Calculated properties

## orthorhombic SnInCuS$_4$ [Imma], shells: Cu 3d S 3p
PBE-1/2 on Cu 3d and S 3p results
band gap in PBE-1/2 on Cu 3d and S 3p: 1.20 eV
expt.: SnInCuS4 (alloy, Fd-3m): band gap = 1.58 eV (80 K, photoluminescence)